DFT results

AlGaIn2P4 [Pmm2, orthorhombic]
functional: HSE06
computed band gap: 2.25 eV
expt.: Al0.25Ga0.25In0.5P (alloy, F-43m): band gap 2.25 eV (disordered alloy, at direct-indirect crossover composition)

In3Ni2 [P-3m1, trigonal]
functional: PBEsol
remark: doubtful: it includes the strain energy of another functional's geometry
formation energy: -0.19 eV/atom
expt.: formation enthalpy -104 kJ/mol (at 298 K)

ordered SnS0.5Se0.5 [R-3m, rhombohedral], -3% (10-10) biaxial strain
functional: PBE
lowest optical phonon at the zone centre (negative if imaginary): -49.81 cm⁻¹

CuCoAl2 [I4/mmm]
functional: PBEsol
formation energy: -0.40 eV/atom

Al2Co2Ni [P3m1, trigonal]
functional: MACE-MPA-0 (machine-learned potential)
shear modulus (Hill average): 47.09 GPa
Young's modulus (Hill average): 126.4 GPa
elastic constant C11: 214.1 GPa
elastic constant C12: 123.0 GPa
elastic constant C13: 76.72 GPa
elastic constant C33: 226.6 GPa

zinc-blende GaN [F-43m], on the lattice of AlN
functional: AM05
remark: without LO-TO splitting
highest zone-center phonon: 614 cm-1
expt.: unstrained GaN (F-43m): highest zone-centre phonon 552 cm⁻¹

PtS2Se4Sn2, two-dimensional crystal
functional: PBE
computed band gap: 1.08 eV

AsHg2I [R3m, rhombohedral]
functional: PBEsol
density of states within about 0.2 eV of the Fermi level: 0.092 states/eV per atom

GeMgN2 [Ima2, orthorhombic]
functional: optB88-vdW
remark: doubtful: it includes the strain energy of another functional's geometry
formation energy: -0.30 eV/atom

HgInPt [P3m1, trigonal]
functional: LDA
density of states within about 0.2 eV of the Fermi level: 0.389 states/eV per atom

CdHgMg2Te4 [Cm, monoclinic], -1.5% (001) biaxial strain
functional: RPBE
electron effective mass: 0.11 m_e

Li3Cu [Pm-3m]
functional: r²SCAN
computed band gap: 0.00 eV

alpha-quartz SiO2 [P3221]
functional: PBEsol
static dielectric constant: 4.7
expt.: static permittivity 4.6 (quartz, at 1 kHz)

tetragonal GeS2 [I-42d, tetragonal]
functional: HSE06
computed band gap: 3.28 eV
expt.: GeS2 (amorphous): optical gap 3.07 eV (298 K, Tauc gap)

wurtzite Si0.5Ge0.5, +2.4% (11-20) biaxial strain
functional: GW (G0W0@LDA)
remark: doubtful: the step to a band edge, which was taken from another method's bands, may not hold here
computed smallest direct gap: 0.653 eV

B1 INa
functional: PBEsol
volume: 32.8 Å³/atom
expt.: volume 33.90 Å³/atom (diffraction)

AgAlCo [I4mm, tetragonal], uniaxial strain ∥ [001]: -0.8%
functional: rev-vdW-DF2
volume: 13.9 Å³/atom

ordered GeS0.75Se0.25 [R-3m, rhombohedral]
functional: PET-MAD-S 1.6 (machine-learned potential)
formation energy: -0.16 eV/atom

NaO6ScZr2 [Fm-3m, cubic]
functional: PBE
formation energy: -2.69 eV/atom

Ge2SnTe3 [I4/mmm, tetragonal], external pressure of 4.5 GPa
functional: PBEsol
change in volume: -7.327 %

C2N2TiW3 [P3m1, trigonal], uniaxial strain ∥ [1-100]: +0.8%
functional: PBEsol
computed band gap: 0.00 eV

NbO4Sc [P-4m2, tetragonal], external pressure of 16 GPa
functional: GW (G0W0@LDA)
computed band gap: 3.07 eV
expt.: NbO4Sc (monoclinic wolframite-type, P2/c) at ambient pressure: band gap 4.8 eV (powder, UV-vis diffuse reflectance)

CaO2Pt [R-3m, rhombohedral]
functional: PBEsol
resistivity times mean free path, ρλ (in the basal plane): 10.28 10⁻¹⁶ Ω m²

ordered HgS0.5Se0.5 [P63mc, hexagonal]
functional: PBE
bulk modulus: 46 GPa

F4GaK [I-4m2, tetragonal]
functional: PBE
computed smallest direct gap: 5.251 eV

ordered Hf0.5Zr0.5O2 [I-4m2, tetragonal]
functional: PBEsol
volume: 14.0 Å³/atom

Pb2SeTe [P3m1]
functional: PET-OMat-S (machine-learned potential)
remark: without LO-TO splitting
highest zone-center phonon: 113 cm-1

PbSe4W [P2/m, monoclinic]
functional: vdW-DF-cx
computed band gap: 0.00 eV

ordered HgSe0.75S0.25 [P-43m, cubic]
functional: Stillinger-Weber (force field)
volume: 27.4 Å³/atom

Mg2ZrO4 [Imma], +1% uniaxial strain along [010]
functional: PBEsol
longest distance from O to its first shell of neighbours: 2.130 Å
mean transverse strain: -0.303 %

AuHf2 [I4/mmm, tetragonal]
functional: MACE-MPA-0 (machine-learned potential)
volume: 20.3 Å³/atom
expt.: volume 20.19 Å³/atom (diffraction)

ordered W0.5Mo0.5O3 [P21/m, monoclinic], +2% (001) biaxial strain
functional: rVV10
volume: 13.0 Å³/atom